Simulation summary

When HfSi2N4 (Pm) is calculated with HSE06@PBE, the theoretical band gap is 3.62 eV.

We ran HSE06@PBE on a slab model of the (10-10) surface of zinc(II) oxide (thickness t ≈ 11 Å) and found that its electron affinity is 4.84 eV.

We ran rSCAN on the (110) surface of zinc-blende SiGe (F-43m) (3.9 Å film, hydrogen-capped) and found that its theoretical smallest direct gap is 2.425 eV.

We ran PBE on Zr_Ta^{×} in ZrTaC2 (P4/mmm) (supercell of 32 atoms) and found that its mean outward shift of the defect site's first shell of neighbours is 0.049 Å and its largest shift of a host atom is 0.055 Å.

When Sb2Ge2Se5 (P-3m1) is calculated with HSE06, the theoretical band gap is 0.50 eV.

When V_Hf^{×} in ordered Hf0.5Zr0.5O2 (I41/a) (supercell of 24 atoms) is calculated with PBE, the mean outward shift of the defect site's first shell of neighbours is 0.212 Å and the largest shift of a host atom is 0.272 Å.

We ran r2SCAN on O_N in Ti2NBr (P-6m2) (at a (0001) biaxial strain of -1% (ordered structure's axes), site fraction 1/9) and found that its density of states within about 0.4 eV of the Fermi level is 0.518 states/eV per atom.

When Se_Cl (next to 1 Ag and 5 Li) in Li4AgCl5 (I4/mmm) (with 20% selenium) is calculated with PBE, the theoretical gap between filled and empty levels is 0.000 eV.

In experiments on W0.5Mo0.5Se2 (monolayer, P63/mmc), the optical gap is 1.63 eV (monolayer, 12 K, photoluminescence). When Cr_W in ordered W0.5Mo0.5Se2 (P-6m2) ((0001)-oriented, in-plane biaxial strain of +2.4%, 1 of 4 sites doped) is calculated with PBE (remark: doubtful), the theoretical widest gap near the Fermi level is 0.609 eV and the theoretical gap between filled and empty levels is 0.609 eV.

We ran PBE on CsCl-type cesium auride(110) (thickness t = 12.4 Å) and found that its mean distance to the nearest neighbour is 3.709 Å, its distance between the film's outermost nuclei is 9.248 Å and its shortest distance between two atoms is 3.706 Å.

When MgGeTiSnO6 (R3) is calculated with PBE (remark: doubtful), the static dielectric constant is 23.6.

When Se substituting for P in Sc2PCl3 (P4/mmm) (1 in 4) is calculated with PBE, the density of states within about 0.4 eV of the Fermi level is 0.225 states/eV per atom.

We ran revPBE on CaPt5 (P6/mmm) and found that its formation energy is -0.54 eV per atom.

When Bi_Se (site 3 of 4) in HfZr2S2Se4 (P3m1) (1 out of 16) is calculated with PBEsol (remark: doubtful: it includes the strain energy of another functional's geometry), the substitution energy is 2.40 eV.

When a sheet of TaAsBr (R3m) (2 layers) is calculated with LDA, the density of states within about 0.2 eV of the Fermi level is 0.998 states/eV per atom.

When VNbSe4 (Cmmm) is calculated with PBEsol, the formation energy is -0.62 eV per atom.

When Ga3Te2Se (Cm) is calculated with PBE+D3(BJ), the hole mass (harmonic mean over directions) is 0.345 m_e.

When Al_Si (next to 4 Si) in ordered Si0.5Ge0.375Sn0.125 (P3m1) (with 25% aluminum) is calculated with r2SCAN, the lattice constant a is 4.002 Å, the lattice constant c is 13.51 Å, the mean distance from the doped site to its 4 nearest neighbours is 2.473 Å and the change in volume per atom is 3.376 %.

As measured, TiN (rock-salt (B1), Fm-3m) has a band gap of 0 eV (a metal, no gap). We ran r2SCAN on titanium mononitride (P63/mmc) and found that its theoretical band gap is 0.00 eV.

We ran LDA on Mg_Mo in body-centered cubic molybdenum (1 out of 32) and found that its lattice constant a is 3.111 Å, its mean distance from the doped site to its 8 nearest neighbours is 2.746 Å and its change in volume per atom is 0.109 %.

We ran LDA on ordered Sn0.125Si0.375Ge0.5 (P-43m) and found that its volume is 22.4 Å³ per atom.

When O substituting for C in rock-salt ZrC (Fm-3m) (1 in 16) is calculated with rVV10 (remark: doubtful: it includes the strain energy of another functional's geometry), the substitution energy is -4.72 eV.

When Bi_Sb (site 1 of 2) in a sheet of GST124 (1 out of 8) is calculated with PBEsol (remark: doubtful), the electron affinity is 4.20 eV.

Experiment gives the (110) surface of AlSb (F-43m) an electron affinity of 3.65 eV (single crystal, (110) face, photoelectric threshold minus gap). When aluminum antimonide(110) (F-43m) (thickness t = 13.1 Å) is calculated with r2SCAN, the electron affinity is 4.13 eV.

We ran LDA on MgCdZnS3 (C2221) and found that its electron effective mass is 0.17 electron masses.

We ran Stillinger-Weber (force field) on ordered Cd0.75Zn0.25Te0.75Se0.25 (Amm2) and found that its bulk modulus is 47 GPa.

When Ga3FeO6 (R3) is calculated with r²SCAN+rVV10 (remark: doubtful: it includes the strain energy of another functional's geometry), the formation energy is -2.04 eV per atom.

When Si3Ge2Sn(100) (Imm2) (6.1 Å thick hydrogen-passivated film) is calculated with PBEsol, the electron affinity is 3.58 eV.

We ran PBEsol on a slab model of the (100) surface of ZrGa3 (around 10 angstroms thick, outermost gallium swapped out for cadmium) and found that its density of states within about 0.2 eV of the Fermi level is 0.650 states/eV per atom.

When CuInSSe (P3m1) is calculated with PBEsol, the volume is 22.6 Å³ per atom.

We ran PBEsol on CrTaO4 (Cmmm) and found that its formation energy is -2.50 eV per atom.

When W_Mo^{×} in ordered Mo0.5W0.5S2 (P-6m2) (supercell of 24 atoms) is calculated with PBE+D3(BJ), the mean outward shift of the defect site's first shell of neighbours is 0.002 Å and the largest shift of a host atom is 0.005 Å.